Computed values

Zr4HfAlN6 (C2/m), +1% biaxial strain in the (001) plane, other dimensions held by MVS => calculated E_gap 0.00 eV
Au3BrI2 (Imm2) by HSE06 => calculated minimum direct energy gap 1.235 eV, reciprocal of the direction-averaged inverse hole effective mass 0.543 mₑ
hexagonal La₂YScO₆ (P-6m2), -3% [0001] uniaxial strain by AM05 => mean atomic volume 19.1 Å3/atom
RhC6N6H3 (P-31m), +2.4% biaxial strain in the (0001) plane by PBEsol => reciprocal of the direction-averaged inverse hole effective mass 3.261 mₑ, energy relative to the unstrained structure 0.491 meV per atom, average in-plane stress (tensile positive) 0.342 GPa
tetragonal BaSrCa₂Bi₂O (I4mm), with the lattice vectors of BaSrCa₂Sb₂O by HSE06 => mean nearest-neighbor separation 2.814 Å, average Bi-site bond length (9 nearest neighbors) 3.423 Å
monoclinic MnSn (C2/m) by r2SCAN => compression modulus 50 GPa
cubic PbSnS₃ (Pm-3m), under 12 GPa by r2SCAN => mean atomic volume 21.5 Å3/atom
hexagonal BaSrSi₄ (P6/mmm), with the lattice vectors of BaCaSi₄ by HSE06 => average DOS within approximately ±0.4 eV of the Fermi level 0.409 states/eV per atom
HfZrGa2 (C2) by vdW-DF2 (remark: doubtful: it includes the strain energy of another functional's geometry) => relative energy E_rel (reference: I-4m2 ordering) -1.997 meV per atom
tetragonal MgGeO₃ (magnesium metagermanate) (P4mm) by r2SCAN+D3(BJ) => lattice parameter along the a axis 3.466 Å, cell length c 4.610 Å, mass density 4.346 g/cm³, mean nearest-neighbor separation 1.850 Å, minimum distance from Mg to any other atom 2.071 Å; vs expt.: MgGeO3 (ilmenite, R-3): density = 4.97 g/cm³
Eu2NiCuAs2 (P-6m2) by HSE06 => total magnetic moment per atom 2.32 Bohr magnetons per atom
trigonal CoNiV₂Sb₄ (P-31m) by r2SCAN => average DOS within approximately ±0.4 eV of the Fermi level 0.731 states/eV per atom, relative energy E_rel (reference: P-3m1 ordering) -2.199 meV per atom
TaWCo3Cu (R3m) by PBEsol => mean atomic volume 12.1 Å3/atom
rhombohedral Ti₃CrC₄ (R-3m) by SevenNet-0 (machine-learned potential) => mean atomic volume 9.7 Å3/atom
rhombohedral Sc₂InS (R-3m) by PET-MAD-S 1.6 (machine-learned potential) (remark: without LO-TO splitting) => highest-frequency Γ mode without LO–TO splitting 340 cm⁻¹
CdAsP (C2) by r2SCAN => average As-site bond length (4 nearest neighbors) 2.562 Å
hexagonal PdNi₇ (P-6m2) by HSE06 (remark: doubtful: the cell isn't fully relaxed) => total magnetic moment per atom 0.82 Bohr magnetons per atom
trigonal TiPt₂S₂Se₄ (P3m1), under 0.5 GPa by r2SCAN+rVV10 => compression modulus 48 GPa
tetragonal Pb₂HgSTe₂ (I4/mmm), under 4.5 GPa by MS-PBEl => average DOS within approximately ±0.2 eV of the Fermi level 0.106 states/eV per atom
orthorhombic Sc₄CSeS₂ (Cmme) by v2-sregTM => average DOS within approximately ±0.4 eV of the Fermi level 0.367 states/eV per atom
tetragonal Ag₄Zn₃ (I4/mmm) by r2SCAN-L => calculated E_gap 0.00 eV
CH4As2Te (P21/c) by r2SCAN+D3(BJ) => average high-frequency dielectric constant 4.237, polarization-averaged long-wavelength refractive index 2.058
trigonal ZrTaNb (P3m1) by MACE-MPA-0 (machine-learned potential) => G_H 21.15 GPa, modulus of elasticity (Hill average) 60.02 GPa, second-order elastic constant C11 137.4 GPa, second-order elastic constant C12 109.7 GPa, second-order elastic constant C13 109.7 GPa, second-order elastic constant C33 188.5 GPa
4Hb-tantalum(IV) selenide by PBEsol => average DOS within approximately ±0.4 eV of the Fermi level 0.554 states/eV per atom
orthorhombic Ni₂Cu₂Sn₃ (Amm2) by PET-OMat-S (machine-learned potential) => mean atomic volume 17.3 Å3/atom
monoclinic C₆H₄BCl₃N₂Se (C2/m) by HISS => calculated minimum direct energy gap 2.585 eV, reciprocal of the direction-averaged inverse hole effective mass 2.130 mₑ
tetragonal Ru₂NiAl₃ (P4/mmm) by optPBE-vdW => power reflection coefficient at 589 nm 45.04 %, index of refraction at 589 nm 2.487, optical extinction coefficient at a wavelength of 589 nm 2.438, index of refraction at 193 nm 2.385, optical extinction coefficient at a wavelength of 193 nm 2.020
A15 trivanadium silicide, -1% [110] uniaxial strain by SCAN+rVV10 => average DOS within approximately ±0.2 eV of the Fermi level 1.392 states/eV per atom
L10 CoPt (P4/mmm) by optB88-vdW => average DOS within approximately ±0.2 eV of the Fermi level 1.146 states/eV per atom, mean Fermi speed 3.674 10⁵ m/s, spin polarisation in the vicinity of the Fermi level -64.75 %, largest atomic spin magnetic moment 1.814 Bohr magnetons; vs expt.: ordered moment = 1.7 μB (for Co, on a powder)
TiTa2Nb4 (C2/m) by r2SCAN => mean atomic volume 17.9 Å3/atom
monoclinic Y₄N₂STe₂ (C2/m), -0.8% [001] uniaxial strain by r2SCAN => mean atomic volume 24.2 Å3/atom
Y4Pt3Ga (Pmm2) by HSE06 => calculated E_gap 0.00 eV